DFT results

When RbAgHg2I6 (space group P1) is calculated with r2SCAN+rVV10, the density ρ is 5.72 g/cm³ and the cohesive energy Ec is 2.01 eV/atom.

When GaTaO4 (gallium orthotantalate) (space group #109) is calculated with DD-r2SCANH with spin-orbit coupling, the calculated band gap is 4.83 eV. Experimentally, GaTaO4 (P2/c) has a band gap of 4.61 eV (powder, diffuse reflectance).

When NaCu2Ni2Te3 (space group #187) is calculated with r²SCAN, the density ρ is 6.48 g/cm³, the E_hull (compound itself excluded from the hull) is 91 meV per atom, the cohesive energy Ec is 3.36 eV/atom and the Fermi-level density of states is 0.56 per eV per atom.

We ran r²SCAN on KSiON (space group Pca21) and found that its rigidity modulus is 48 GPa and its Young's modulus E is 123 GPa.

We ran r²SCAN on Rb2K5Br7 (space group #71) and found that its density ρ is 2.72 g/cm³, its E_hull (compound itself excluded from the hull) is 33 meV per atom and its cohesive energy Ec is 3.03 eV/atom.

When Ca3Ti2N6 (space group #12) is calculated with r²SCAN, the atomic volume is 13.7 A^3/atom.

When BaSrMn2P4 (space group #38) is calculated with r²SCAN, the atomic volume is 22.7 A^3/atom.

When Te2O3F2 (space group #2) is calculated with r2SCAN+rVV10, the density ρ is 5.71 g/cm³, the E_hull (compound itself excluded from the hull) is -20 meV per atom and the cohesive energy Ec is 3.76 eV/atom.

We ran r²SCAN on MgCd(N3)4 (space group #82) and found that its r2SCAN electronic dielectric constant is 1.53.

When TlFe2O5 (space group P-1) is calculated with r2SCAN+U, the atomic volume is 11.5 A^3/atom.

We ran r²SCAN on Cs3TlPb4 (space group #59) and found that its heat of formation is -0.32 eV/atom.

We ran r2SCAN+rVV10 on MgBe(BH4)4 (space group #81) and found that its heat of formation is -0.15 eV/atom.